DFT results

According to vdW-DF-cx, TiSi2C3 (P3m1) (pressurized to 10 GPa) has a calculated lowest direct bandgap of 1.109 eV.
According to r2SCAN+D3(BJ)-ATM, Mg2Zn2SSe3 (P3m1) (uniaxial [11-20] strain of +2%, laterally clamped) has a calculated lowest direct bandgap of 2.098 eV.
According to DD-RSH-CAM, Mg3HgS4 (P-43m) (at 3 GPa) has a calculated lowest direct bandgap of 3.744 eV.
At the rVV10 level, MgAu2F8 (C2/m) (-4.5% biaxial (001) strain at constant perpendicular cell length) shows a calculated lowest direct bandgap of 1.634 eV.
At the QSGW level, SnGe4Si (Imm2) (at 4.5 GPa) shows a calculated lowest direct bandgap of 0.865 eV.
According to HSE06, zinc-blende beryllium monoxide has a calculated lowest direct bandgap of 9.578 eV. Measurements on BeO (wurtzite, P63mc) find a band gap of 10.6 eV.
At the r2SCAN level, BeZnS2 (P3m1) (uniaxial [1-100] strain of -3%, laterally clamped) shows a calculated lowest direct bandgap of 3.760 eV.
At the HSE06 level, Zn4TeS3 (Pm) (remark: doubtful: the cells may differ in a second way, such as a distortion that only some of them made, so their differences needn't come from the stated change) shows a calculated lowest direct bandgap of 2.045 eV.
At the HSE06 level, ZrTiHf2O8 (C222) (with the lattice vectors of ZrTiGe2O8) shows a calculated lowest direct bandgap of 5.042 eV.
According to HSE06, Lu2YAlO6 (R-3) (with the lattice vectors of La2YAlO6) has a calculated lowest direct bandgap of 5.309 eV.
At the r2SCANh level, BaCaAg2Te2F2 (P4mm) (with the lattice vectors of BaSrAg2Te2F2) shows a calculated lowest direct bandgap of 2.232 eV.
According to DD-RSH-CAM, cesium bisulfide (P2_1/m) (+1% biaxial (010) strain at constant perpendicular cell length) has a calculated lowest direct bandgap of 6.004 eV.